Calculated properties

Experiment gives LiNbO3 (R3c) a formation enthalpy of -1342 kJ/mol, or -2.782 eV/atom (rhombohedral, powder, 298 K, oxide melt solution calorimetry with thermochemical cycle). B3LYP gives ferroelectric LiNbO3 in R3c an enthalpy of formation of -2.85 eV atom⁻¹.

Experiment gives ZrW2O8 (P213) a band gap of 4.0 eV. r2SCANh predicts that cubic zirconium tungstate in P2$_1$3, #198 has a computed electronic band gap of 5.05 eV.

Experimentally, Co3S4 (Fd-3m) has a formation enthalpy of -358.99 kJ/mol (298 K). PBE0 predicts that tricobalt tetrasulfide (Co$_3$S$_4$) in Fd$\bar{3}$m, #227 has an enthalpy of formation of -0.64 eV atom⁻¹.

BLYP gives OsGe2 in C2/m an enthalpy of formation of 0.08 eV atom⁻¹.